Cd3SnPb2As3Sb3 (Cm); DFT-PBEsol; bulk modulus B 43 GPa
Zr2C (dizirconium carbide) (P-3m1); DFT-r2SCAN; bulk modulus B 125 GPa
In3Al2P5 (C2/m); PET-OMat-S (machine-learned potential); bulk modulus B 81 GPa
Hf2Co3NiSi4 (P-4m2); DFT (LDA); bulk modulus B 212 GPa
Mg5MnS6 (C2/m); PET-OMat-S (machine-learned potential); bulk modulus B 68 GPa
C6H18B3Cl6N3Pb3 (R3c); r2SCAN+D3(BJ); bulk modulus B 12 GPa
K2HfPoO6 (Fm-3m); DFT-r2SCAN; bulk modulus B 154 GPa
MgSb2 (Cmce); SevenNet-l3i5 (machine-learned potential); bulk modulus B 41 GPa
HfPd9Sn2 (P4/mmm); DFT-r2SCAN; bulk modulus B 174 GPa
YSc2In2N5 (C2/c); MACE-MPA-0 (machine-learned potential); bulk modulus B 173 GPa
Hf5VC6 (C2/m); PET-OMAD-S (machine-learned potential); bulk modulus B 238 GPa
AuBiTe (C2/c); DFT-PBEsol (remark: doubtful: it relaxed to a cell whose proportions differ from the given one's by over 8%); bulk modulus B 40 GPa
CsCdIrCl6 (P312); DFT-r2SCAN; bulk modulus B 19 GPa
Zr6CuP2 (P-62m); DFT-PBEsol; bulk modulus B 137 GPa
NaTlO (Pmmn); DFT-PBEsol; bulk modulus B 27 GPa
Cr6GaP (Pm-3); SevenNet-l3i5 (machine-learned potential); bulk modulus B 269 GPa
ScAl2Ga2N5 (I-4m2); MACE-MPA-0+D3(BJ) (machine-learned potential); bulk modulus B 169 GPa
V2PtPdGa2 (P-6m2); DFT-PBEsol (remark: not the ground state; doubtful); bulk modulus B 186 GPa
La6CuAgAl6Si4 (P-62m); PET-MAD-S 1.6 (machine-learned potential); bulk modulus B 66 GPa
Zn2GeO4 (zinc orthogermanate) (I-42d); rigid-ion Morse (force field); bulk modulus B 130 GPa; vs measured: Zn2GeO4 (R-3): bulk modulus = 117.8 GPa (powder, 295 K, synchrotron X-ray diffraction in a diamond anvil cell)
Ba5Se4Te (I4/m); DFT-r2SCAN; bulk modulus B 37 GPa
Ni6AgAuZn4 (I4/mmm); DFT-PBEsol; bulk modulus B 176 GPa
Mg4SSe2Te (I-42m); DFT-PBEsol; bulk modulus B 47 GPa
HgZn4S3Se2 (Imm2); DFT-r2SCAN; bulk modulus B 69 GPa
WPt6Sn (P4/mmm); DFT-PBEsol; bulk modulus B 252 GPa
CdCr2GeO6 (R3); SevenNet-0 (machine-learned potential); bulk modulus B 174 GPa
MgHgCdS3 (P3m1); DFT-PBEsol; bulk modulus B 60 GPa
TaRh3B (Pm-3m), on the lattice of HfRh3B; DFT-r2SCAN; bulk modulus B 242 GPa
BeO (Fm-3m); DFT-PBEsol; bulk modulus B 254 GPa; vs measured: BeO (P63mc): bulk modulus = 214 GPa (ultrasonics)
TaB (tantalum monoboride) (Fm-3m), at the lattice parameters of TaC; DFT-r2SCAN; bulk modulus B 358 GPa; vs measured: unstrained TaB (Cmcm): bulk modulus = 302 GPa (compression measurement)
Pb2Y2ZnW2O12 (R-3); MACE-MPA-0+D3(BJ) (machine-learned potential); bulk modulus B 126 GPa
AlSb (Cmcm); DFT-PBEsol; bulk modulus B 57 GPa; vs measured: AlSb (F-43m): bulk modulus = 59 GPa (polycrystal, 298 K)